DFT results

Q: What does MACE-MPA-0 (machine-learned potential) give for hexagonal GeSb (P6_3/mmc)?
A: The relative energy (rocksalt phase = 0) is 34.97 meV per atom.

Q: What does HSE06 hybrid DFT give for trigonal KMgYH6 (P3m1)?
A: The theoretical VBM–CBM gap is 2.8 eV.

Q: What does DFT (PBEsol) give for orthorhombic NaYIr5Cu5 (Cmm2)?
A: The ρ_calc is 12.43 g/cc, the mean distance to the closest neighbouring atom is 2.529 Å, the lattice parameter a is 5.104 Å, the unit-cell parameter b is 8.948 Å, the c is 8.136 Å and the average distance from the Cu site to its first coordination shell is 2.668 Å.

Q: What does DFT (PBEsol) give for monoclinic In8P3As5 (Pm) (Pm order with 46% unlike pairs)?
A: The volume per atom is 27 Å^3/atom.

Q: What does DFT (PBE) give for BP (R-3m) (remark: without LO-TO splitting)?
A: The maximum zone-center phonon frequency (no LO-TO splitting) is 830 cm-1.
Measurements on BP (zinc blende, F-43m) find a highest zone-centre phonon of 794 cm⁻¹ (300 K, Raman scattering).

Task: estimate the DFT (PBEsol) result for hexagonal Pt2Zn3 (P6_3/mmc).
Answer: DOS within ~0.2 eV of E_F 0.345 states/eV per atom

Task: estimate the SevenNet-0 (machine-learned potential) result for Ba2NI (R-3m).
Answer: volume per atom 32 Å^3/atom

Task: estimate the DFT (PBE) result for orthorhombic TaNbO5 (Pmn2_1) (+1% uniaxial strain along [001]).
Answer: d_max from O to its first coordination shell 2.275 Å and mean transverse strain ε_trans -0.338 %

Task: estimate the r2SCAN meta-GGA result for tetragonal MgCdCu2O4 (P4mm).
Answer: volume per atom 13 Å^3/atom

Task: estimate the PBE+D3(BJ) result for hexagonal WSeTe (P-6m2).
Answer: ρ_calc 9.841 g/cc, mean distance to the closest neighbouring atom 2.631 Å, lattice parameter a 3.385 Å, c 13.28 Å and average W-site bond length (6 nearest neighbors) 2.631 Å

Task: estimate the DFT (PBEsol) result for rhombohedral Hf4ZrN5 (R-3m) (at 6 GPa).
Answer: lattice parameter a 3.163 Å, c 38.76 Å, ρ_calc 12.99 g/cc, mean distance to the closest neighbouring atom 2.226 Å, shortest Zr–neighbor distance in the first coordination shell 2.273 Å and d_max from Zr to its first coordination shell 2.273 Å

Q: What does DFT (PBEsol) give for alpha-LiAlO2 (R-3m) (+1% biaxial strain in the (0001) plane)?
A: The lattice strain Δd/d_0 of the (0001) planes is -0.249 %.

Task: estimate the DFT (PBE) result for a sheet of Hf2Te3S3 (+2% biaxial strain in its plane).
Answer: DOS within ~0.2 eV of E_F 0.195 states/eV per atom

Q: What does SevenNet-0 (machine-learned potential) give for orthorhombic Ag2PdO2 (Immm)?
A: The volume per atom is 14 Å^3/atom.
As measured, it has a volume of 13.56 Å³/atom (diffraction).

Q: What does DFT (PBE) give for monoclinic MoPd3Si4 (Pm) (at 8 GPa)?
A: The lattice parameter a is 5.687 Å, the unit-cell parameter b is 3.100 Å, the c is 6.475 Å, the ρ_calc is 7.673 g/cc, the mean distance to the closest neighbouring atom is 2.462 Å and the average Mo-site bond length (6 nearest neighbors) is 2.484 Å.

Task: estimate the r2SCAN meta-GGA result for orthorhombic Zr2GeSiO8 (Imm2).
Answer: volume per atom 11 Å^3/atom

Task: estimate the DFT (PBEsol) result for monoclinic IrPt2NiSi4 (Pm) (+1% biaxial strain in the (010) plane).
Answer: volume per atom 14 Å^3/atom

Q: What does SevenNet-0 (machine-learned potential) give for hexagonal WAl2 (P6_222) (on the lattice of WSi2)?
A: The bulk modulus B is 222 GPa.
Experimentally, WAl2 (P6422) has a bulk modulus of 168 GPa (powder X-ray diffraction in a diamond-anvil cell to 31.5 GPa).

Task: estimate the PBE+D3(BJ) result for hexagonal NbReSe4 (P-6m2).
Answer: volume per atom 20 Å^3/atom

Q: What does GLLB-SC give for monoclinic Na2CdSnSe4 (C2/m)?
A: The theoretical direct band gap is 1.099 eV.

Q: What does DFT (PBEsol) give for tetragonal WVGe2Si2 (P4mm)?
A: The formation energy per atom is -0.3 eV atom⁻¹.

Q: What does rSCAN give for trigonal LaScO3 (P3m1) (remark: doubtful: it includes the strain energy of another functional's geometry)?
A: The formation energy per atom is -3.7 eV atom⁻¹.

Q: What does HSE06@PBE give for trigonal MoSSe (P3m1) (-0.75% biaxial strain in the (0001) plane)?
A: The theoretical direct band gap is 1.464 eV.

Task: estimate the MACE-MPA-0 (machine-learned potential) result for monoclinic ScLuTa2O8 (P2).
Answer: Hill shear modulus 64.01 GPa, E_VRH 169.3 GPa, VRH Poisson's ratio 0.322, aggregate compressional wave velocity V_P 5.534 km s⁻¹, isotropic aggregate V_S 2.834 km s⁻¹ and Θ_D (elastic) 409.2 K

Q: What does rigid-ion Morse (force field) give for MgZnO2 (R-3m) (+1.6% biaxial strain in the (0001) plane) (remark: without LO-TO splitting)?
A: The maximum zone-center phonon frequency (no LO-TO splitting) is 690 cm-1.

Task: estimate the PET-OMat-S+D3(BJ) (machine-learned potential) result for trigonal Zn2SeTe (P3m1).
Answer: second-order elastic constant C44 16.33 GPa

Q: What does revTPSS give for orthorhombic InGaAsBi (Pmm2) (remark: doubtful)?
A: The DOS within ~0.2 eV of E_F is 0.091 states/eV per atom.

Q: What does r2SCAN meta-GGA give for orthorhombic Sr2CaMn2O7 (Cmcm)?
A: The magnetization M is 0.0 μ_B/atom.

Q: What does PW91 give for shandite-type Rh3Pb2Se2 (remark: doubtful: it includes the strain energy of another functional's geometry)?
A: The formation energy per atom is -0.3 eV atom⁻¹.

Task: estimate the DFT (PBEsol) result for NiIn2S4 (Fd-3m) (-2.25% uniaxial strain along [111]).
Answer: magnetization M 0.2 μ_B/atom

Q: What does rSCAN give for hexagonal V6BiSb (P-6m2)?
A: The DOS within ~0.2 eV of E_F is 0.789 states/eV per atom.

Task: estimate the DFT (PBE) result for rhombohedral BaFe2HfO6 (R3) (-1% biaxial strain in the (10-10) plane).
Answer: magnetization M 0.0 μ_B/atom